Computed values

crystal	symmetry	case	theory	remark	ω$_{max}$(Γ) [cm-1]	measured
ordered RhCd$_{0.5}$Hg$_{1.5}$	Cmmm	+3% uniaxial strain along [010], other dimensions held	PBEsol	without LO-TO splitting	158	-
Zr$_3$IrNi$_2$Zn$_3$	P$\bar{6}$2m	-	PBEsol	without LO-TO splitting	248	-
Cs2HgI	Cmcm	on the lattice of Cs2HgBr	r2SCAN	without LO-TO splitting	84	-
TiNbSi	P4/nmm	-	PBEsol	without LO-TO splitting	389	-
Na$_2$OsZnC$_6$N$_6$	Fm$\bar{3}$m	-	MACE-MPA-0 (machine-learned potential)	without LO-TO splitting	2164	-
K3ZnF6	P-1	+3% biaxial strain in the (001) plane, other dimensions held	r2SCAN	without LO-TO splitting	432	-
tetragonal LaNbO$_4$	-	-	PBEsol	without LO-TO splitting	792	LaNbO4 (C2/c): highest zone-centre phonon 803 cm⁻¹ (at room temperature, by Raman spectroscopy, on a polycrystal)
Au$_2$SiSe$_3$	Cc	-	HSE06	without LO-TO splitting	461	-